Simulation summary

| Compound | Symmetry | System | Functional | Remark | Result | experimental value |
|---|---|---|---|---|---|---|
| Ni2CuIn | I4/mmm | - | SevenNet-0 (machine-learned potential) | - | cell volume per atom 13.2 Å³ per atom | - |
| CrMo7N8 | #156 | - | r²SCAN-L | - | N(E) within ~0.4 eV of E_F 0.419 states/eV per atom | - |
| AlNb8 | #69 | neutral Nb on the Al site, 36-site supercell | HSE12s | - | N(E) within ~0.4 eV of E_F 0.960 states/eV per atom | - |
| In2PAs | #29 | (1 1 0) surface plane, slab thickness = 10.3 Å | PBEsol | - | surface formation energy 0.69 J/m^2 | - |
| barium chromate | #63 | (0 0 1) surface plane, slab thickness = 7.9 Å | r2SCAN | - | theoretical direct gap E_g,dir 2.857 eV | bulk BaCrO4 (Pnma): band gap = 2.6 eV |
| La3RhIn4 | Im-3m | - | HSE06 | - | N(E) within ~0.4 eV of E_F 0.853 states/eV per atom | - |
| Al4PAs3 | #156 | (11-20) surface plane, slab thickness = 4.0 Å | r²SCAN+rVV10 | - | electron affinity (EA) 3.63 eV | - |
| Ni2ScSb | #194 | (10-10) surface plane, slab thickness = 3.6 Å | r²SCAN+rVV10 | - | theoretical VBM–CBM gap 0.00 eV | - |
| SrAuAs | P63/mmc | (11-20) surface, 4.5 Å film | HSE06 | - | electron affinity (EA) 2.75 eV | - |
| Ga9Cu2Y3 | #12 | Cd replacing Ga (6-fold site), 1/18 substitution | PET-OMat-S (machine-learned potential) | - | substitution energy 0.49 eV | - |
| calcium stannate | #62 | (1 0 0) surface plane, slab thickness = 8.5 Å | PBEsol | - | theoretical VBM–CBM gap 1.60 eV | bulk CaSnO3 (Pnma): band gap = 4.6 eV (powder, diffuse reflectance) |
| Al3In3P2As4 | #21 | - | r²SCAN+D3(BJ)-ATM | - | enthalpy of formation -0.50 eV/atom | - |
| scandium(III) selenide | #70 | (0 0 1) surface plane, slab thickness = 22.8 Å | N12 | - | electron affinity (EA) 4.16 eV | - |
| mercury polonide | #152 | Al replacing Hg, 1/12 substitution | HSE06 | doubtful | substitution energy 0.26 eV | - |
| Ga2Pd2LaBa | - | (11-20)-oriented film, thickness ~9 Å, Sn replacing the outermost Ga atoms | HISS | - | work function 3.60 eV | - |
| Co4IrFe | #47 | (1 1 0) surface plane, slab thickness = 8.2 Å | OFR2 | not the ground state | theoretical VBM–CBM gap 0.00 eV | - |
| AlGa4Sb5 | #8 | neutral Sb vacancy (site 3 of 5), 30 atoms per supercell, pure elements as reference | PBEsol | doubtful | E_form 2.60 eV | - |
| WZn2CuO6 | #1 | neutral O vacancy (site 5 of 6), 30-site supercell | r2SCAN | - | net spin magnetisation per cell 1 μ_B; largest on-site spin moment 0.594 μ_B | - |
| Cu4La4S7O | #160 | - | HSE06 | - | theoretical VBM–CBM gap 2.63 eV | - |
| Zr2TiTe6 | - | sheet | HSE03 | doubtful | N(E) within ~0.4 eV of E_F 0.220 states/eV per atom | - |
| Ga2Rh4La3 | #12 | (0 1 0) surface plane, slab thickness = 8.4 Å | r2SCAN | - | mean distance to the closest neighbouring atom 2.544 Å; height difference between the highest and lowest nuclei in the film 6.657 Å; shortest nearest-neighbor distance 2.403 Å | - |
| MoTi8Si3C3 | #63 | pair in the far arrangement | LDA | - | N(E) within ~0.4 eV of E_F 0.576 states/eV per atom | - |
| Pd4Cu3In2 | C2/m | - | HSE06 | - | cell volume per atom 15.1 Å³ per atom | - |
| Al2PAs | #115 | Te replacing As, 25% Te doping | r2SCAN | - | lattice parameter a 3.968 Å; lattice parameter c 11.29 Å; doped-site bond distance d_avg, averaged over the 4 nearest neighbours 2.702 Å; volumetric strain based on volume per atom 2.680 % | - |
| V2Ti3HfSi4Ge2 | #25 | - | PET-OMat-S (machine-learned potential) | - | maximum zone-centre vibrational frequency of the computational cell 382.1 1/cm | - |
| Al2AuPtCa | #129 | (1 0 0) surface plane, slab thickness = 8.6 Å | HSE06 | - | theoretical VBM–CBM gap 0.00 eV | - |
| RuCu4Al10 | I4/mmm | neutral C interstitial, 30-atom cell | BEEF-vdW | - | N(E) within ~0.4 eV of E_F 0.294 states/eV per atom | - |
| Ge4SeTe3 | #6 | neutral Te vacancy (site 2 of 2), 32 atoms per supercell, pure elements as reference | GAM | doubtful: it includes the strain energy of another functional's geometry | E_form 1.06 eV | - |
| RuNb2Ta2 | #139 | (1 0 1) surface plane, slab thickness = 9.4 Å | r²SCAN+SOC | doubtful: it includes the strain energy of another functional's geometry | surface formation energy 2.93 J/m^2 | - |
| AlCu2Ni | #139 | (1 0 0) surface plane, slab thickness = 3.5 Å | r2SCAN | - | surface formation energy 1.98 J/m^2 | - |
| Ni3Pt | #194 | Li replacing Ni, 1/18 substitution | SevenNet-l3i5 (machine-learned potential) | - | substitution energy -0.55 eV | - |
| GdBiO4 | C2/c | Sn substituting for Bi, 1 in 4 | HSE06 | - | theoretical largest energy gap near the Fermi level 1.868 eV; theoretical highest occupied to lowest unoccupied eigenvalue gap 0.311 eV; net spin magnetisation per cell 27 μ_B; largest on-site spin moment 6.947 μ_B | - |